BaCd2P2 (space group P-3m1) was studied in PBE0@PBE, where its computed minimum direct band gap equals 2.029 eV. When it is measured, the band gap is 1.46 eV (powder, photoluminescence).
hafnium silicate (HfSiO4) (space group Cmmm) was studied in DFT (PBEsol), where its computed minimum direct band gap equals 1.688 eV.
Within DFT (PBE), rock salt thallium bromide is found to have a computed minimum direct band gap of 2.284 eV. In experiments on TlBr (Pm-3m), the smallest direct gap is 3.05 eV (optical).
O3-sodium cobalt oxide (11-20) (space group R-3m) (5.8-Å-thick slab) was studied in r2SCAN meta-GGA, where its computed minimum direct band gap equals 0.562 eV.
A sheet of Sn3S5Se (space group R3) (3 layers) was studied in HSE06@PBE, where its computed minimum direct band gap equals 2.057 eV.
A freestanding sheet of diindium pentatelluride (In2Te5) (space group Cmc21) (1L) was studied in HSE06@PBE, where its computed minimum direct band gap equals 1.861 eV.
Within HSE06@PBE, KNaF2 (11-20) (space group R-3m) (3.5-Å-thick slab) is found to have a computed minimum direct band gap of 6.954 eV.
The (110) surface of CdO (space group F-43m) (5.4 Å film) was studied in HSE06 hybrid DFT, where its computed minimum direct band gap equals 1.945 eV. In experiments on CdO (Fm-3m), the smallest direct gap is 2.29 eV (polycrystal, optical, degenerate n-type, annealed at 1000 C, Burstein-shifted, photocurrent spectroscopy).